Cs2HAuBr6 (space group I4/mmm, no. 139), at the lattice parameters of Cs2HAuI6
functional: HSE12
calculated min. direct gap: 2.543 eV

ordered In0.5Al0.5BAs2 (space group I-42m, no. 121)
functional: LAK
ΔH_f: 0.01 eV atom⁻¹

Fe10MnCo (space group P-1, no. 2)
functional: hybrid DFT (HSE06)
remark: doubtful
ΔH_f: -0.04 eV atom⁻¹

tungsten digermanide (space group I4/mmm, no. 139)
functional: SCAN
remark: doubtful: it includes the strain energy of another functional's geometry
ΔH_f: 0.06 eV atom⁻¹

LaHfNbO6 (space group P312)
functional: DFT-LDA
calculated band gap: 3.69 eV

Cs4Ag2PAs (space group Amm2), +1.6% biaxial strain in the (100) plane
functional: hybrid DFT (HSE06)
maximum distance from Cs to its first-shell neighbors: 4.532 Å
perpendicular strain ε_⊥ along the (100) normal: -1.512 %

Mg3Ni3P4 (space group P-43m, no. 215)
functional: MACE-MPA-0 (machine-learned potential)
polycrystalline shear modulus in the Voigt-Reuss-Hill approximation: 26.19 GPa
Hill-averaged Young's modulus: 71.83 GPa
second-order elastic constant C11: 125.5 GPa
second-order elastic constant C12: 76.81 GPa
second-order elastic constant C44: 27.51 GPa
ν (Hill average): 0.371

RuPt2Ni2Ga5 (space group P4mm, no. 99)
functional: PET-OMat-S (machine-learned potential)
ΔH_f: -0.40 eV atom⁻¹

HfMn2Ni9 (space group I4/mmm, no. 139), I4/mmm configuration, 67% heteroatomic pairs
functional: DFT (r2SCAN)
ρ_calc: 9.671 g/cm³
mean NN distance: 2.521 Å
lattice parameter a: 5.099 Å
lattice parameter c: 21.57 Å

Sc3Ga3WO12 (space group R3, no. 146), at the lattice parameters of Sc3In3WO12
functional: hybrid DFT (HSE06)
calculated min. direct gap: 4.785 eV

anatase titanium dioxide
functional: HSE06+BSE
lowest direct exciton binding energy: 0.360 eV
first bright exciton energy E_X: 3.674 eV
photon energy at which the absorption coefficient reaches 10 μm⁻¹: 3.525 eV
reflectivity R(λ = 589 nm): 19.20 %
real part of the complex refractive index at 589 nm: 2.560
experiment: refractive index 2.6 (anatase, at 589 nm, natural mineral); TiO2 (I41/amd): exciton binding 0.18 eV (for the direct exciton, relative to the direct gap, at 20 K, by photoemission and ellipsometry, on an n-doped single crystal)

bismuth oxyiodide, freestanding sheet, biaxially strained in plane by +0.75%
functional: HSE06@PBE
calculated min. direct gap: 2.655 eV

B6NP5 (space group Pmm2, no. 25), under biaxial strain of -1.5% in the (001) plane
functional: DFT (PBEsol)
photon energy at which the absorption coefficient reaches 10 μm⁻¹: 3.442 eV
reflectivity R(λ = 589 nm): 28.87 %
real part of the complex refractive index at 589 nm: 3.321
imaginary refractive index (589 nm): 0.051
real part of the complex refractive index at 193 nm: 3.328
imaginary refractive index (193 nm): 3.499

α-germanium selenide (space group Pnma, no. 62), [010] axis strained uniaxially by +1.5%
functional: TM
calculated min. direct gap: 1.009 eV
experiment: unstrained GeSe (Pnma): smallest direct gap 1.15 eV (single crystal, room-temperature absorption)

urea phase IV (CH4N2O)
functional: HISS
calculated min. direct gap: 7.818 eV
direction-averaged hole mass m_h (harmonic mean): 2.817 m_0

Cu2In (space group Pnma, no. 62)
functional: optPBE-vdW
remark: doubtful: it includes the strain energy of another functional's geometry
ΔH_f: 0.10 eV atom⁻¹
experiment: Cu2In (η, P63/mmc): formation enthalpy -24 kJ/mol

ordered Mg0.25Hg0.5Zn0.25Te (space group Pmm2, no. 25), [001] axis strained uniaxially by -1%
functional: hybrid DFT (HSE06)
lattice parameter a: 4.565 Å
b-axis length: 9.160 Å
lattice parameter c: 6.346 Å
ρ_calc: 6.266 g/cm³
mean NN distance: 2.736 Å
minimum first-shell coordination distance d_min of Te: 2.663 Å

RhBiSe (space group P213, no. 198)
functional: hybrid DFT (HSE06)
photon energy at which the absorption coefficient reaches 10 μm⁻¹: 1.402 eV
reflectivity R(λ = 589 nm): 49.59 %
real part of the complex refractive index at 589 nm: 4.541
imaginary refractive index (589 nm): 2.308
real part of the complex refractive index at 193 nm: 1.238
imaginary refractive index (193 nm): 1.998

Ba3FeTa2O9 (space group P-3m1, no. 164)
functional: hybrid DFT (HSE06)
net spin moment: 0.27 Bohr magnetons per atom

C10H6O6 (space group C2/c), at 6 GPa
functional: r²SCAN+D3(BJ)
remark: without LO-TO splitting
maximum zone-center phonon frequency (no LO-TO splitting): 3371 cm^-1

Cd3SiO (space group Imma)
functional: DFT (r2SCAN)
ρ_calc: 6.715 g/cm³
mean NN distance: 2.432 Å
lattice parameter a: 6.161 Å
b-axis length: 9.198 Å
lattice parameter c: 6.656 Å
mean distance between the cadmium site and the 2 closest atoms: 2.397 Å

Na3ReO4 (space group Imm2)
functional: DFT (PBEsol)
calculated band gap: 1.74 eV

Ni2Pd2Au3In2 (space group P-1, no. 2), P-1 configuration, 57% heteroatomic pairs
functional: MACE-MPA-0 (machine-learned potential)
cell volume per atom: 16.3 Å3/atom

Al2STe2 (space group Imm2, no. 44)
functional: DFT (r2SCAN)
cell volume per atom: 29.6 Å3/atom

SbGaO3 (space group R3m, no. 160)
functional: vdW-DF-cx
calculated min. direct gap: 3.312 eV

Na4TeO5 (space group I4, no. 79)
functional: hybrid DFT (HSE06)
calculated band gap: 3.58 eV

C26H10F4S4 (space group P21/c, no. 14), 0.5 GPa
functional: rVV10
direction-averaged hole mass m_h (harmonic mean): 4.336 m_0

Fe5Pt3 (space group I4/mmm, no. 139)
functional: DFT (PBEsol)
incompressibility: 211 GPa

Sc2CoIn (space group P4/mmm, no. 123)
functional: hybrid DFT (HSE06)
remark: doubtful: it includes the strain energy of another functional's geometry
ΔH_f: -0.55 eV atom⁻¹

CuAl2PSe2 (space group I-4m2, no. 119)
functional: DFT (PBEsol)
remark: doubtful
electron effective mass: 0.23 m_0

Hf2V3Rh (space group R-3m, no. 166), under biaxial strain of -0.5% in the (0001) plane
functional: DFT (r2SCAN)
perpendicular strain ε_⊥ along the (0001) normal: 0.500 %

Y5AgSe8 (space group I-4)
functional: DFT (r2SCAN)
median energy of optical transitions: 4.667 eV